Computed values

compound; space group; system; method; remark; result; measured
TiCo4Au; F-43m; -; PBEsol+DMFT; -; "largest long-lived d-shell local moment in the paramagnetic state 0.669 μB; instantaneous d-shell moment (maximum over sites) 1.630 μB; quasiparticle mass renormalisation 2.075"; -
rhodium(III) bromide; C2/m; isolated sheet, 1-layer; r2SCAN+D3(BJ); -; orientationally averaged effective hole mass (harmonic average) 2.255 m₀; -
Cu2HgSnS4; Pmn21; (110) surface, 10.1 Å film; N12; -; calculated smallest valence-to-conduction band gap at the same k-point 0.577 eV; bulk Cu2HgSnS4 (I-42m): band gap = 0.83 eV (powder, UV/Vis/NIR diffuse reflectance)
Na2TlNbO4; I-42m; -; MACE-MPA-0 (machine-learned potential); "doubtful: it relaxed to a cell whose proportions differ from the given one's by over 8%; without LO-TO splitting"; top zone-centre optical mode 748 cm⁻¹; -
CuFe2S3; Pnma; -; vdW-DF-C09; -; mean density of states in a window of roughly ±0.4 eV centred on EF 0.686 states/eV per atom; -
ZrMo2Se4Te2; Cm; -; rVV10; -; formation energy -0.58 eV/atom; -
AuAgS4; P2/c; -; LC-ωPBE; -; median optical transition energy 9.706 eV; -
CdHgZnSe3; Cm; -; Stillinger-Weber (force field); without LO-TO splitting; top zone-centre optical mode 309 cm⁻¹; -
IrCo2Ga; F-43m; -; MACE-MPA-0 (machine-learned potential); -; V/N 12.8 Å^3/atom; -
Li5CuO4; C2/m; (100) slab, film thickness 4.5 Å; DFT-PBEsol; -; ionization energy 5.42 eV; -
aluminum nitride; -; Pd replacing Al (Pd_Al), 1 out of 36; r2SCAN+rVV10; -; ΔE_sub 7.45 eV; -
Au4Cu4Sn; I4/m; -; DFT-PBEsol; -; lowest zone-centre optic mode frequency (negative when imaginary) 35.75 cm⁻¹; -
BiGaSnTe; R3m; sheet, 2 layers; DFT (LDA); -; mean density of states in a window of roughly ±0.2 eV centred on EF 0.089 states/eV per atom; -
Al6AsSb5; Pmm2; Mg replacing Al (Mg_Al) (site 2 of 4), 1 out of 24; DFT-r2SCAN; -; "calculated widest DOS gap near the Fermi level EF 1.068 eV; calculated energy separation between the highest filled and lowest empty states 0.000 eV"; -
CuCo3Al2; P4/mmm; -; optB86b-vdW; -; "mean density of states in a window of roughly ±0.4 eV centred on EF 0.943 states/eV per atom; spin polarisation near the Fermi level -24.90 %; largest single-site spin moment (m_max) 0.432 μB"; -
Pb3GeSe4; Pm; -; rVV10; -; formation energy -0.31 eV/atom; -